How well do first-principles methods describe C8H24Cl2CuN4O8 (P-1)?

Volume. Calculations give 8.434 Å³/atom with r2SCAN+rVV10, 8.596 Å³/atom with rVV10 and 8.493 Å³/atom with r2SCAN+D3(BJ). In the lab it is 9.29 Å³/atom (297 K, diffraction).